Simulation summary

crystal  space group  lab value  theory  remark  static permittivity
HgCr2S4  Fd-3m  -  r²SCAN and HSE06  -  13
CaAgInF$_{6}$ (calcium silver indium fluoride)  P4$_{2}$nm, #102  -  r²SCAN  -  6
BeSe (beryllium selenide)  P4$_{2}$/mnm, #136  -  r²SCAN  -  7
BaZr(BO$_{3}$)$_{2}$ (barium zirconium borate)  R$\bar{3}$, #148  BaZr(BO3)2 (phase not stated): static permittivity 7 (ceramic, commercial LTCC product)  r²SCAN  -  14
KB$_{21}$H$_{18}$  C2, #5  -  r²SCAN  -  5
SnBF$_{5}$  Cc, #9  -  r²SCAN and r²SCAN+rVV10  -  11
ScCuOTe  P4/nmm, #129  -  r²SCAN  -  32
ZnFe2F6  P42/mnm  -  r²SCAN+U and HSE06  -  7
tetragonal spinel manganese orthotitanate  -  -  r²SCAN+U and HSE06  -  19
CuSCN  P63mc  -  r²SCAN  -  5
YAlSe$_{3}$ (yttrium aluminum selenide)  Ama2, #40  -  r²SCAN and r²SCAN+rVV10  -  9
Nb$_{3}$SBr$_{7}$  P3m1, #156  -  r²SCAN and r²SCAN+rVV10  -  8
CaSi$_{2}$B$_{2}$O$_{8}$  P$\bar{1}$, #2  CaSi2B2O8 (Pnma): static permittivity 6.74 (by parallel-plate capacitance, on a single crystal)  r²SCAN  -  16
In(NO$_{3}$)$_{3}$ (indium trinitrate)  Cc, #9  -  r²SCAN  -  5
Ba$_{3}$P$_{6}$O$_{6}$N$_{8}$  P$\bar{3}$, #147  -  r²SCAN  -  11
La$_{2}$MgTiO$_{6}$ (lanthanum magnesium titanate)  R$\bar{3}$, #148  La(Mg0.5Ti0.5)O3 (alloy, cubic): static permittivity 26.5  r²SCAN  has imaginary modes  45
GeSiON$_{2}$  P2$_{1}$, #4  -  r²SCAN  -  6
SrCaGe (strontium calcium germanide)  Pnma, #62  -  r²SCAN  -  24
TiNa$_{2}$OS$_{2}$  P2$_{1}$/c, #14  -  r²SCAN  -  8
GaAgSeS  Cc, #9  -  r²SCAN  -  10
KNaTeO₃·3H₂O  P31c  -  r²SCAN  -  6
Hg$_{2}$SO$_{4}$ (dimercury sulfate)  P2/c, #13  -  r²SCAN and r²SCAN+rVV10  -  11
NiPdPt$_{2}$O$_{6}$ (nickel palladium platinum oxide)  Cmmm, #65  -  r²SCAN+U and HSE06  -  11
Ce(HCO$_{2}$)$_{3}$ (cerium triformate)  R3m, #160  -  r²SCAN+U and HSE06  -  8
InV$_{2}$O$_{6}$ (indium vanadium oxide)  P$\bar{1}$, #2  -  r²SCAN+U and HSE06  -  22
LiTaO$_{3}$ (lithium metatantalate)  P$\bar{1}$, #2  LiTaO3 (R3c): static permittivity 45 (single crystal)  r²SCAN  -  13
Ca$_{3}$Ta$_{2}$O$_{8}$ (calcium tantalum oxide)  I4$_{1}$/a, #88  -  r²SCAN  -  18
MgMn$_{2}$S$_{4}$ (magnesium manganese sulfide)  P2/m, #10  -  r²SCAN and HSE06  -  33
Y-Nb-Rh-Bi compound YNbRh$_{2}$Bi$_{2}$  Pmn2$_{1}$, #31  -  r²SCAN  -  26
VNaO$_{2}$F$_{2}$  P2$_{1}$, #4  -  r²SCAN  -  12
Na$_{2}$H$_{2}$P$_{2}$O$_{6}$·6H$_{2}$O  C2/c, #15  -  r²SCAN and r²SCAN+rVV10  -  5
Ca(HSeO$_{3}$)$_{2}$·H$_{2}$O  P$\bar{1}$, #2  -  r²SCAN  -  6